Simulation summary

1. In2AlNSb2 in P3m1: rSCAN density of electronic states g(E) within roughly 0.2 eV on either side of the Fermi level 0.162 states/eV per atom
2. ordered Mg0.75Zn0.25ZrBi in No. 107: r2SCAN meta-GGA a 6.219 Å, c 14.97 Å, ρ_calc 7.679 g/cm3, mean nearest-neighbour (NN) spacing 2.954 Å
3. Ba2LaRuO6 in R-3, +0.75% biaxial strain in the (0001) plane: r2SCAN meta-GGA (remark: not the ground state) magnetization M 0.3 μ_B/atom
4. CsCaIrH6 in No. 216: r2SCAN+SOC enthalpy of formation -0.5 eV per atom
5. Ba2Sr3LaCa6 in No. 107: HSE12s (remark: doubtful: the cell and its end members may not have kept one structure) BaSr2Ca3–BaLa2Ca3 mixing energy (P4/mmm endmembers as reference) 14.98 meV/atom
6. Pt3Co in No. 221: vdW-DF-cx magnetization M 0.7 μ_B/atom; vs experimental value: saturation moment per atom 0.61 μB
7. NaGeSb in No. 186: PET-OMat-S (machine-learned potential) G_Hill 15.12 GPa, modulus of elasticity (Hill average) 38.36 GPa, elastic modulus C11 62.12 GPa, elastic modulus C12 16.36 GPa, elastic modulus C13 14.35 GPa, elastic modulus C33 40.01 GPa
8. ordered Ta0.5Nb0.5W in No. 12: PBEsol+DMFT theoretical Eg 0.0 eV
9. chalcopyrite CuAlTe2, -1.6% biaxial strain parallel to (001): PET-OMat-S (machine-learned potential) min. optical phonon freq. at Γ (imag. as negative) 47.60 cm⁻¹
10. Mg6SeSTe4 in No. 12: PET-OMAD-S (machine-learned potential) incompressibility 53 GPa
11. TiAlCu2 in P4/nmm: EAM (force field) (remark: doubtful: it relaxed to a cell whose proportions differ from the given one's by over 8%) min. optical phonon freq. at Γ (imag. as negative) 64.60 cm⁻¹
12. YIrSi3 in No. 107: HSE06 hybrid DFT density of electronic states g(E) within roughly 0.2 eV on either side of the Fermi level 0.207 states/eV per atom
13. Pb4SSeTe2 in R3m: GGA-PBEsol incompressibility 50 GPa
14. ordered Ga0.4Al0.2In0.4N in No. 160: TM average electron effective mass 0.08 m_0
15. Nb2Se5 in No. 15: MACE-MPA-0 (machine-learned potential) min. optical phonon freq. at Γ (imag. as negative) 37.73 cm⁻¹
16. Li2MgThTe4 in No. 10: GGA-PBEsol volume 28 Å³/atom
17. Ti2Pd in No. 129: r2SCAN meta-GGA enthalpy of formation -0.3 eV per atom
18. V2Os in No. 164: HISS+SOC volume 13 Å³/atom
19. InAsO4 in No. 88, at the lattice parameters of BiAsO4: HSE06 hybrid DFT theoretical smallest valence-to-conduction band gap at the same k-point 2.148 eV
20. In2O3 in R-3, +1.5% shear strain between [11-20] and [1-100]: GGA-PBEsol theoretical Eg 1.2 eV; vs experimental value: unstrained In2O3 (Ia-3): band gap 2.8 eV (indirect)
21. B1 PbTe, +2.25% uniaxial strain parallel to [110]: WC theoretical Eg 0.6 eV; vs experimental value: unstrained PbTe (Fm-3m): band gap 0.32 eV (298 K)
22. AuSi in Pnma, on the lattice of AuAl: HSE06 hybrid DFT min. optical phonon freq. at Γ (imag. as negative) 26.06 cm⁻¹
23. ZrAu2Zn in No. 123: r2SCAN meta-GGA enthalpy of formation -0.4 eV per atom
24. ordered PbGe0.25Sn0.75 in No. 8: GGA-PBEsol density of electronic states g(E) within roughly 0.2 eV on either side of the Fermi level 0.198 states/eV per atom
25. Nb2MoZn in No. 123: BLYP volume 17 Å³/atom
26. HfVW in P3m1, on the lattice of TiVW: r2SCAN meta-GGA 300 K lattice-scattering resistivity in the basal plane 28.88 μΩ-cm, phonon-limited electrical resistivity ρc at 300 K 20.96 μΩ-cm, e-ph coupling constant 0.790, electron mean free path at 300 K 3.563 nm
27. NiPd3Co4 in No. 21: r2SCAN meta-GGA volume 13 Å³/atom
28. Ti2SnO6 in No. 46: MS0 theoretical smallest valence-to-conduction band gap at the same k-point 3.931 eV
29. TiRhAg2 in No. 139, under 1.5 GPa pressure: HSE06 hybrid DFT density of electronic states g(E) within roughly 0.2 eV on either side of the Fermi level 0.321 states/eV per atom, Fermi velocity averaged over the Fermi surface 5.004 10⁵ m/s
30. PbZn3Se2Te2 in No. 8: HSE06 hybrid DFT min. optical phonon freq. at Γ (imag. as negative) 29.43 cm⁻¹
31. hcp Co in P63/mmc, +3% shear strain between [1-100] and [0001]: HSE06 hybrid DFT (remark: doubtful: it relaxed to a cell whose proportions differ from the given one's by over 8%; without LO-TO splitting) top zone-centre optical mode 22 cm⁻¹
32. ordered Cd0.5Zn0.5S0.25Se0.75 in No. 156: GGA-PBEsol (remark: without LO-TO splitting) top zone-centre optical mode 310 cm⁻¹